{"formula": "monoclinic K5Ti3O6F5", "sg": "P21/m", "case": "non-spin-polarized", "xc": "r2SCAN+rVV10", "atomic volume [Å³ per atom]": 14}
{"formula": "Nb2Cd", "sg": "Fmmm", "xc": "r2SCAN+rVV10", "signed distance to the hull of all other phases (positive above) [meV atom⁻¹]": 50, "density of states at the Fermi level [per eV per atom]": 0.71}
{"formula": "orthorhombic LiNi2CrO4", "sg": "Cmmm", "xc": "a learned potential, at 300 K with vibrations, on a structure that the potential relaxed and DFT didn't", "MLIP atomic volume at room temperature with phonon contributions [Å³ per atom]": 8.99}
{"formula": "tetragonal Zr3Si2", "sg": "P4/mbm", "xc": "PBEsol, at 300 K with vibrations", "PBEsol volume at room temperature including vibrational effects [Å³ per atom]": 18.35}
{"formula": "Ag3SbS3", "sg": "P21/c", "experimental value": "Ag3SbS3 (R3c): formation enthalpy = -141 kJ/mol (powder, 298 K, EMF with solid electrolyte)", "xc": "r²SCAN", "formation energy [eV/atom]": -0.2}
{"formula": "tetragonal LaBAs2", "sg": "I-42d", "xc": "r²SCAN", "magnetization M [μB/atom]": 0.0}
{"formula": "PmTmMg2", "sg": "Fm-3m", "xc": "r²SCAN", "D_calc [g/cm3]": 5.45, "signed distance to the hull of all other phases (positive above) [meV atom⁻¹]": 4, "density of states at the Fermi level [per eV per atom]": 1.11}
{"formula": "Ba2In", "sg": "Pnma", "xc": "r²SCAN", "remark": "the magnetic order is undecided", "max. atomic moment [μB]": 0.14, "μ_0M [T]": 0.04, "magnitude of the spin polarisation P at the Fermi energy [%]": 17}
{"formula": "monoclinic LiAsO2 (lithium metaarsenite)", "sg": "P21", "xc": "r²SCAN", "electronic contribution to the dielectric constant": 3.22, "lowest optical phonon frequency ω_opt(Γ) [1/cm]": 111, "highest optical phonon frequency for q → 0 including the nonanalytic term [1/cm]": 884}
{"formula": "tetragonal Na2MgGeS4", "sg": "I-4", "xc": "rev-vdW-DF2", "atomic volume [Å³ per atom]": 24}
{"formula": "triclinic Be18NbWO22F3", "sg": "P1", "xc": "r²SCAN", "formation energy [eV/atom]": -2.9}
{"formula": "tetragonal LiHf2VN4", "sg": "I-4m2", "xc": "PBEsol", "calculated band-gap energy [eV]": 0.0}